Computed values

According to r2SCAN, tetragonal K₂NaScF₆ (space group I4/m, #87) has an atomic volume of 14.9 A^3/atom. As measured, K2NaScF6 (Fm-3m) has a volume of 15.20 Å³/atom (diffraction).
At the MACE-MPA-0+D3(BJ) (machine-learned potential) level, orthorhombic LuScS₂Br₂ (space group Pmm2, #25) shows an atomic volume of 26.5 A^3/atom.
According to PBEsol, tetragonal HfGe₂BiO₈ (space group I4̄m2, #119) has an atomic volume of 12.4 A^3/atom.
At the HSEsol level, Y3CuAg2 (space group P4/mmm) shows an atomic volume of 22.4 A^3/atom.
At the PET-OMAD-S+D3(BJ) (machine-learned potential) level, Ga8Te5Se3 (space group Pm) shows an atomic volume of 26.1 A^3/atom.
At the r2SCAN+rVV10 level, rhombohedral Nb₇Ir₆ (space group R3̄m, #166) shows an atomic volume of 16.3 A^3/atom.
According to HSE06, Nb5Te4 (space group I4/m) has an atomic volume of 21.6 A^3/atom. When it is measured, the volume is 21.63 Å³/atom (diffraction).
At the r2SCAN+SOC level, Y2PtAg (space group P4/mmm) shows an atomic volume of 22.4 A^3/atom.
At the PET-OMat-S+D3(BJ) (machine-learned potential) level, monoclinic HfZrTiS₆ (space group Cm, #8) shows an atomic volume of 20.6 A^3/atom.
According to r2SCAN, orthorhombic HfZr₅AlAs₂ (space group Amm2, #38) has an atomic volume of 20.2 A^3/atom.
According to PBEsol, Ti3RePd10Cu2 (space group Pmmm) has an atomic volume of 14.2 A^3/atom.
At the optB86b-vdW level, cubic ordered Sc₀.₂₅Al₀.₇₅N (space group P4̄3m, #215) shows an atomic volume of 11.5 A^3/atom.